Simulation summary

| crystal | symmetry | lab value | theory | volume [Å³ per atom] |
|---|---|---|---|---|
| orthorhombic Ba2 In4 Pt1 Rh1 | Amm2 | - | DFT (r2SCAN) | 27 |
| orthorhombic Co5 Fe6 W1 Y1 | Imm2 | - | DFT (r2SCAN) | 13 |
| Fe2Pd3 | I4/mmm | - | DFT (r2SCAN) | 14 |
| tetragonal B2 In1 Rh5 Y2 | P4/mbm | - | DFT (r2SCAN) | 15 |
| BaCu4Sb2 | R-3m | - | DFT (r2SCAN) | 21 |
| CuAuSi | F-43m | - | DFT (r2SCAN) | 16 |
| TlSe-type InGaSe2 | I4/mcm | - | r2SCAN+rVV10 | 25 |
| Ag7BiF12 | R-3 | - | DFT (r2SCAN) | 15 |
| TiMoB | Cmcm | - | DFT (r2SCAN) | 12 |
| monoclinic Mo1 O6 Sr2 Ti1 | P21/c | - | r2SCAN+U | 12 |
| monoclinic Mg1 Ni1 Si2 | P21/m | - | DFT (r2SCAN) | 15 |
| tetragonal Al4 Ni1 Rh5 | P4/mmm | - | DFT (r2SCAN) | 13 |
| tetragonal Pt2 Sb2 Sr1 | P4/nmm | - | DFT (r2SCAN) | 23 |
| Ba3Zn2Si2 | C2/m | - | DFT (r2SCAN) | 31 |
| rhombohedral Ca1 Ge7 Ir3 | R-3c | - | DFT (r2SCAN) | 17 |
| monoclinic Ag2 Ga4 Sr3 | C2/m | - | DFT (r2SCAN) | 25 |
| monoclinic Ca2 Pt1 Zn2 | C2/c | - | DFT (r2SCAN) | 22 |
| monoclinic Ag1 Si1 Y1 | P21/m | - | DFT (r2SCAN) | 20 |
| cubic Ir1 Mn1 Mo1 Si1 | F-43m | - | DFT (r2SCAN) | 13 |
| Ba2RhZn3 | Fmmm | - | DFT (r2SCAN) | 27 |
| Cu2U3O8(CO3)2(OH)2·4H2O | P-1 | volume = 11.38 Å³/atom (diffraction) | r2SCAN+rVV10 | 11 |
| alpha-VIr | - | volume = 13.67 Å³/atom (diffraction) | DFT (r2SCAN) | 14 |
| orthorhombic Ba1 S2 Zn1 | Pnma | - | r2SCAN+rVV10 | 26 |
| tetragonal Ag1 Au9 Pd2 | P4/mmm | - | DFT (r2SCAN) | 17 |
| Bi4Ir2O11 | P-1 | - | DFT (r2SCAN) | 14 |
| monoclinic Ir1 Li1 O6 Ra3 | C2/c | - | DFT (r2SCAN) | 17 |
| cubic Hf3 N1 Ta1 | Pm-3m | - | DFT (r2SCAN) | 18 |
| monoclinic Ag1 O8 Pu1 S2 | C2/m | - | r2SCAN+U | 14 |
| C3HAg2N3O3 | C2/c | - | r2SCAN+rVV10 | 11 |
| MnGa2I2Cl6 | C2/m | - | r2SCAN+U+rVV10 | 30 |
| AgPdTi2F11 | C2/m | - | DFT (r2SCAN) | 14 |
| tetragonal Ac1 Ni1 Si3 | I4mm | - | DFT (r2SCAN) | 18 |